Simulation summary

HfMo2Cr (space group P2/m) by SevenNet-0 (machine-learned potential) (remark: doubtful: it relaxed to a cell whose proportions differ from the given one's by over 8%) => average volume per atom 16.4 Å3/atom
GaAl2As3 (space group I-4m2, tetragonal), +3% (110) biaxial strain, out-of-plane dimension fixed by GFN1-xTB (tight binding) (remark: without LO-TO splitting) => top zone-centre optical mode 327 1/cm
Ge5Si9 (space group R3m, rhombohedral) by RPBE => conduction-band effective mass 0.28 mₑ
ordered Y3Sc0.5In0.5N4 (space group C2/m, monoclinic) by LDA => average volume per atom 13.4 Å3/atom
rutile-type SiO2, strained +1.2% in shear between [100] and [001] by PBE => calculated bandgap energy 5.51 eV [observed: unstrained SiO2 (P42/mnm): optical gap = 8.75 eV (single crystal, 290 K, optical absorption threshold)]
Ta2MoCN2 (space group P-6m2) by PBEsol (remark: doubtful) => Drude ħω_p (c-axis component) 0.943 eV, ρλ along the c-axis 159.7 10⁻¹⁶ Ω m²
CuPt-ordered GaAlAs2 (space group R3m), at 3 GPa by MACE-MPA-0 (machine-learned potential) => average volume per atom 22.7 Å3/atom
Si-XII by SCC-DFTB (tight binding) => average volume per atom 18.2 Å3/atom [observed: Si (Fd-3m): volume = 20.02 Å³/atom (298 K, diffraction)]
Al2MgCGe (space group P3m1, trigonal), under 3 GPa by PBEsol => DOS within ~0.2 eV of EF 0.199 states/eV per atom
BeLa2Sb2S (space group P-6m2) by r2SCAN+rVV10 => E_f -0.85 eV/atom
HfTaC2 (space group R-3m) by LDA => total density of states (TDOS) at EF 0.284 states/eV per atom, average electron speed at the Fermi level 7.956 10⁵ m/s
AuB3O6 (space group C2, monoclinic), fixed LaB3O6 cell by r²SCAN => DOS within ~0.2 eV of EF 0.384 states/eV per atom
MoMnO3F2 (space group Cmcm, orthorhombic) by PBE+U => average volume per atom 13.8 Å3/atom
BiCoZr (space group F-43m, cubic) by PET-OMat-S (machine-learned potential) (remark: without LO-TO splitting) => top zone-centre optical mode 211 1/cm
TaNbV2O10 (space group Pm), at 5 GPa by HSE03 => calculated bandgap energy 2.73 eV
ordered Hf0.5Zr0.5MoSi (space group Pmc21, orthorhombic) by MS2 => DOS within ~0.4 eV of EF 0.435 states/eV per atom
ordered W0.8Mo0.2N (space group Cm, monoclinic), under 8 GPa by r²SCAN => DOS within ~0.2 eV of EF 0.499 states/eV per atom
NbSi2 (space group I4/mmm), on the lattice of WSi2 by r²SCAN => DOS within ~0.2 eV of EF 0.288 states/eV per atom, average electron speed at the Fermi level 7.371 10⁵ m/s
WO3 (space group P4/ncc), at 8 GPa by PBE => calculated bandgap energy 1.21 eV [observed: WO3 (γ, monoclinic I) at ambient pressure: band gap = 2.6 eV (298 K)]
Cs2S3 (space group Cmc21, orthorhombic), strained +1.8% in shear between [010] and [001] by PW91 => conduction-band effective mass 0.68 mₑ
FeCo (space group Pm-3m, cubic), uniaxially strained by -1% along [111] by PBEsol => cell parameter a 2.792 Å, mass density 8.757 g/cc, average nearest-neighbor distance ⟨dNN⟩ 2.398 Å, minimum first-shell distance around Co 2.398 Å, longest Co–X distance (X = first-shell neighbor) 2.425 Å, average Poisson strain 0.222 % [observed: unstrained FeCo (wairauite, Pm-3m): a = 2.86 Å, density = 8.23 g/cm³ (calculated from X-ray cell)]
PtNi3 (space group Pm-3m, cubic), fixed Ni3Fe cell by PET-OMat-S (machine-learned potential) => bulk modulus K 315 GPa
HgPbI4 (space group P3m1, trigonal) by optB88-vdW+U => mh* (harmonic average over directions) 0.818 mₑ
ordered WS0.5SeTe0.5 (space group P3m1, trigonal), P3m1 ordering, 17% unlike pairs by HSEsol (remark: doubtful: it includes the strain energy of another functional's geometry) => configurational energy relative to the ordered P3m1 structure containing 22% unlike pairs -1.982 meV per atom